First-principles data

Experimentally, the (331) surface of Pt (Fm-3m) has a work function of 5.12 eV ((331) face). According to r2SCAN+rVV10 on rescaled PBEsol geometries, the (331) surface of Pt (Fm-3m) (unreconstructed, vicinal to (111)) (remark: not checked against measurements) has an electron work function of 5.43 eV.
At the r²SCAN level, cleavage through a sheet of In on Rh sites in the (111) plane of Rh (Fm-3m) (4.0 In per nm² or 1 per 4 primitive cells of the plane, neutral cell, cut between atomic planes 2.19 Å apart, with In on the relaxed surface after cleaving) (remark: r2SCAN probably overstates the clean faces' magnetism) shows an electron work function (of the face with In) of 4.78 eV.
According to r²SCAN, the (100) surface of Pt3Ti (Pm-3m) (L12 structure, 15.7 Å slab, relaxed in the 1×1 cell, cut between atomic planes 1.96 Å apart, with Pt and Ti outermost on one side and Pt on the other) has an electron work function (on the side cut with Pt and Ti outermost) of 4.93 eV and an electron work function (on the side cut with Pt outermost) of 5.04 eV.
Experimentally, Ni (Fm-3m) has a work function of 5.35 eV. According to PBEsol, the (301) surface of Ni (nickel) (Fm-3m) (unreconstructed, vicinal to (100)) (remark: not checked against measurements) has an electron work function of 4.70 eV.